First-principles data

With AM05, we obtain for the NaBiSSe(11-20) surface [R3m, #160] (film thickness 8.2 Å) a surface energy per unit area of 0.43 J m-2.
With DFT-PBE, we obtain for P incorporated on the As sublattice in Hf3As2S3 [P-62m, #189] (1/6 substitution) a substitution energy E_sub of -0.13 eV.
With rSCAN, we obtain for a (110)-oriented surface of LiF (lithium fluoride) [Fm-3m, #225] (film thickness 12.9 Å) a conduction band minimum below the vacuum level of 0.71 eV. As measured, LiF (Fm-3m) has an electron affinity of 1 eV (nanostructure, 15 nm nanocrystalline film on Si(001), not epitaxial, (e).
Calculations on the Ni3In2Bi2(001) surface [C2/m, #12] (film thickness 5.2 Å) with DFT-PBE yield a work function φ of 4.11 eV.
With DFT-r2SCAN, we obtain for a neutral vacant Cd site (site 2 of 2) in ordered Cd0.75Zn0.25S [P-42m, #111] (32-atom supercell at -0.5% (001) epitaxial strain) (remark: doubtful: the moment doesn't fit the electron count, so bands are partly filled on this k-mesh) a calculated max. energy gap near E_F of 1.698 eV and a calculated electronic gap between occupied and empty levels of 0.000 eV.
Calculations on the CoFe(001) surface [Imma, #74] (film thickness 15.9 Å) with DFT-PBEsol yield a density of electronic states g(E) within roughly 0.2 eV on either side of the Fermi level of 0.762 states/eV per atom, a spin polarisation in the vicinity of the Fermi level of -58.59 % and a maximum atom-resolved spin moment of 2.811 Bohr magnetons.
With DFT-r2SCAN, we obtain for CrB-type CaSi [Cmcm] a density of electronic states g(E) within roughly 0.2 eV on either side of the Fermi level of 0.382 states/eV per atom.
With DFT-PBE, we obtain for the Rb2PdC2(11-20) surface [P-3m1, #164] (film thickness 5.3 Å) an IP of 1.09 eV.
With DFT-PBEsol, we obtain for the (10-10) surface of NiAs-type CrSb [P63/mmc] (7.0 Å film) a calculated bandgap energy of 0.00 eV. In experiments on bulk CrSb (P63/mmc), the band gap is 0 eV (metallic, no gap).
Calculations on the marcasite-type iron diphosphide(010) surface [Pnnm, #58] (film thickness 16.9 Å) with DFT-PBE (remark: doubtful) yield a conduction band minimum below the vacuum level of 5.16 eV.
Calculations on PdTaNbS6 [Cm] with PBE+D3(BJ) yield a unit-cell edge length a of 11.56 Å, a cell length b of 3.240 Å, a c of 9.819 Å, a theoretical density of 5.696 g/cm³, a mean nearest-neighbour distance of 2.399 Å and a cell angle beta (conventional cell) of 114.8 °.
Calculations on NaLaHfSnO6 [I-4, #82] with DFT-PBEsol yield an electron band mass of 0.60 mₑ.